{"formula": "Ti3ZrO8", "sg": "No. 6", "xc": "DFT-PBEsol", "volume per atom [Å^3/atom]": 17.5}
{"formula": "cubic indium digermanate", "case": "at 2 GPa", "xc": "MACE-MPA-0+D3(BJ) (machine-learned potential)", "volume per atom [Å^3/atom]": 10.6, "lab value": "In2Ge2O7 (C2/m) at ambient pressure: volume 12.73 Å³/atom (300 K, diffraction)"}
{"formula": "AsTaO4", "sg": "Cmmm", "case": "at 3 GPa", "xc": "PET-OMAD-S+D3(BJ) (machine-learned potential)", "volume per atom [Å^3/atom]": 11.7}
{"formula": "defect chalcopyrite CdAl2Te4", "sg": "I-4", "xc": "DFT (LDA)", "volume per atom [Å^3/atom]": 30.8}